DFT results

formula	space group	case	theory	remark	IP [eV]	expt.
monoclinic AlTaO4 (aluminum tantalate)	No. 13	(0 0 1) facet, 9.8 Å thick film	LDA	-	7.08	-
tetragonal KAlF4 (potassium tetrafluoroaluminate)	No. 119	(1 0 0) facet, 11.0 Å thick film	r²SCAN+rVV10	-	9.29	-
Hg2MgSeTe2	I-4m2	(100) surface, 9.2 Å film	rSCAN	-	5.62	-
Sn4Se5S3	Cm	sheet, 1 layer	LDA	doubtful	6.29	-
monoclinic Se3 Te1 W2	No. 12	sheet, 1 layer thick	PBE+D3(BJ)	doubtful	5.14	-
rhombohedral Bi1 S1 Sb1 Te2	No. 160	sheet, 3L	r²SCAN+rVV10	doubtful	5.77	-
H1 Si3	-	sheet	r2SCAN	-	4.99	-
NaI	-	(110) film, about 11 Å thick, with Ag for the outermost Na	HSE06@PBE	-	6.92	-
MgCdTe2	P3m1	(11-20) surface, 6.9 Å film	WC	-	5.56	-
monoclinic Ag1 Hf1 Rb1 Te3	No. 11	(0 1 0) facet, 12.5 Å thick film	HSE06	-	5.13	-
Ga3AsSb2	I-4m2	(100) surface, 4.2 Å film	SCAN	-	4.91	-
trigonal Cd1 Hg1 Te3 Zn1	No. 156	(11-20) facet, 6.7 Å thick film	PBEsol	-	5.13	-
1T-SnSSe	-	sheet, 2L	PBEsol+D3	doubtful	5.86	-
β-gallium selenide	-	sheet, 2L	LDA	-	5.70	GaSe (P-6m2): ionisation energy = 5.4 eV (ultraviolet photoemission in ultrahigh vacuum)
orthorhombic tridymite (silica)	No. 20	(1 1 0) facet, 4.4 Å thick film	PBE	-	8.47	SiO2 (amorphous): ionisation energy = 9.4 eV
monoclinic aluminum niobate	No. 12	(1 0 0) facet, 5.8 Å thick film	PBE	-	7.58	-
wurtzite gallium arsenide	-	(10-10) facet, 13.9 Å thick film	PBE+D3(BJ)	-	4.84	GaAs (phase not stated): ionisation energy = 5.47 eV (photothreshold)
monoclinic Si (silicon)	No. 12	(1 1 0) facet, hydrogen-terminated film, 13.9 Å thick	HSE06@PBE	-	5.04	-
Pt1 S4 Se2 Sn2	-	P_Se defect in a sheet, 1 of 6 replaced	HSE06	-	6.57	-
alpha-SnO	P4/nmm	sheet, 2 layers	r²SCAN+rVV10	-	4.74	SnO (P4/nmm): ionisation energy = 4.65 eV (film, p-type, measured in air, photoelectron spectroscopy in air)
monoclinic Hf1 S1 Se1	No. 11	sheet, 1 layer thick	HSEsol	-	6.36	-
Bi1 Sb1 Sn1 Te4	-	neutral Va_Te defect (next to 3 Sb and 3 Sn) in a sheet, 28-atom host supercell	LAK	-	4.21	-
MoS2 (molybdenum disulfide)	-	neutral Va_S defect in a sheet, 36-atom simulation cell, biaxially strained in-plane by +1.2%	revTPSS	-	5.83	-
monoclinic S1 Sn2 Te1	No. 8	(0 1 0) facet, 4.3 Å thick film	PBEsol	-	4.80	-
orthorhombic Cd2 S2 Se1 Zn1	No. 44	(1 0 0) facet, 6.1 Å thick film	HSE06@PBE	-	6.50	-
YSbI6	R3	sheet, 1 layer	r²SCAN+D3(BJ)	-	6.49	-
trigonal Al2 As1 P1	No. 156	(11-20) facet, 9.9 Å thick film	LDA	-	5.68	-
2H-gallium(II) sulfide	-	sheet, 2L	rev-vdW-DF2	-	6.16	GaS (P63/mmc): ionisation energy = 6.5 eV (ultraviolet photoemission in ultrahigh vacuum)
Ruddlesden-Popper strontium orthotitanate	No. 139	(0 0 1) facet, 12.5 Å thick film	PBEsol	-	4.12	-
Pt1 Se1 Te1	-	sheet	PBEsol	doubtful	5.62	-
rock salt cesium chloride	No. 225	(1 1 0) facet, 9.7 Å thick film	PBEsol	-	5.55	CsCl (Pm-3m): ionisation energy = 7.71 eV (photoelectric threshold)
rock-salt ZnO	Fm-3m	(001) surface, 6.5 Å film	HSE06@PBE	-	6.55	ZnO (P63mc): ionisation energy = 7.47 eV (valence band maximum relative to vacuum)